{"compound": "In2SbBi", "space_group": "R3m", "system": "(11-20) surface, 4.8 Å film", "method": "HSE", "EA [eV]": 3.52}
{"compound": "As1 K4 P1 Zn1", "space_group": "R3m, no. 160", "method": "MACE-MPA-0 (machine-learned potential)", "E_f [eV atom⁻¹]": -0.43}
{"compound": "rock-salt SnTe", "space_group": "Fm-3m", "system": "(001) surface, 15.7 Å film", "method": "HSE", "remark": "doubtful: the k-points may have missed a band edge, or a crossing of bands", "calculated Eg [eV]": 0.54, "lab value": "bulk SnTe (Fm-3m): band gap 0.2 eV"}
{"compound": "Ir1 Si2 Ti1", "space_group": "P21/m, no. 11", "method": "r²SCAN", "closest atom–atom distance [Å]": 2.426}
{"compound": "Bi1 Sb1 Te2", "space_group": "P3m1, no. 156", "system": "Mo_{Sb} (site 3 of 3), sublattice concentration 1/9", "method": "PBE+D3(BJ)", "lattice parameter a [Å]": 4.330, "unit-cell parameter c [Å]": 23.39, "average distance from the dopant site to its 3 nearest neighbors [Å]": 2.784, "relative change in mean atomic volume [%]": -2.002}
{"compound": "Cs2KCrF6", "space_group": "Fm-3m", "method": "r²SCAN", "atomic volume [Å3/atom]": 18.2, "lab value": "volume 18.25 Å³/atom (diffraction)"}
{"compound": "Nb1 O8 V1 W2", "space_group": "Pmmm, no. 47", "method": "PW91", "remark": "doubtful", "density of electronic states g(E) within roughly 0.4 eV on either side of the Fermi level [states/eV per atom]": 0.535}
{"compound": "V2CN", "space_group": "P4/mmm", "method": "GGA-PBE", "lattice parameter a [Å]": 2.925, "unit-cell parameter c [Å]": 4.140, "volumetric mass density [g cm⁻³]": 5.996, "mean nearest-neighbour distance [Å]": 2.068, "closest atom–atom distance [Å]": 2.068}
{"compound": "ordered Hf0.5Zr0.5GeO4", "space_group": "C2, no. 5", "system": "In_{Ge} (site 2 of 2), sublattice concentration 1/4", "method": "GGA-PBEsol", "remark": "doubtful: it relaxed to a cell whose proportions differ from the given one's by over 8%", "net magnetic moment of the simulation cell (spin only) [μB]": 1, "highest spin magnetic moment among all atomic sites [μB]": 0.086}
{"compound": "ordered NaCl0.75Br0.25", "space_group": "Immm, no. 71", "system": "neutral V_{Cl} (site 1 of 2), -0.75% biaxial strain in the (100) plane, 32-atom supercell", "method": "r²SCAN+rVV10", "net magnetic moment of the simulation cell (spin only) [μB]": 1, "highest spin magnetic moment among all atomic sites [μB]": 0.016}
{"compound": "TiOBr", "space_group": "Pmmn", "system": "sheet, 1 layer", "method": "LDA", "WF [eV]": 5.08}
{"compound": "(11-20)-oriented ordered In0.5Al0.5P0.5As0.5 surface", "space_group": "P3m1, no. 156", "system": "6.1 Å thick", "method": "HSE06@PBE", "calculated Eg [eV]": 1.49}
{"compound": "antifluorite Na2S", "space_group": "Fm-3m", "system": "(111) surface, 3.8 Å film", "method": "GGA-PBE", "IP [eV]": 3.98}
{"compound": "Al6 As5 P1", "space_group": "Cm, no. 8", "system": "Sn_{As} (site 3 of 5), sublattice concentration 1/10", "method": "GGA-PBEsol", "remark": "doubtful", "net magnetic moment of the simulation cell (spin only) [μB]": 0.442, "highest spin magnetic moment among all atomic sites [μB]": 0.073}
{"compound": "akimotoite (magnesium metasilicate)", "space_group": "R-3, no. 148", "system": "(0001)-oriented surface, 9.1 Å thick", "method": "HSE06@PBE", "calculated min. direct gap [eV]": 5.690, "lab value": "bulk MgSiO3 (enstatite, Pbca): band gap 8.8 eV (300 K, normal-incidence specular reflectance)"}
{"compound": "Ge1 Hf1 O8 Ti2", "space_group": "P2/m, no. 10", "system": "neutral Ge_{Ti}, 24-site supercell", "method": "GGA-PBEsol", "calculated largest energy gap near the Fermi level [eV]": 1.686, "calculated occupied-unoccupied gap [eV]": 1.686}